At the DFT-PBEsol level, a (001) slab of lead(II) selenite (PbSeO3) (P21/m, No. 11) (12.8 Å film) shows an ionization potential of 5.82 eV.

At the PBE0@PBE level, the (110) surface of zinc-blende ZnS (F-43m) (5.7 Å film) shows an ionization potential of 7.21 eV. When the (110) surface of ZnS (F-43m) is measured, the ionisation energy is 7.5 eV ((110) face, photoemission).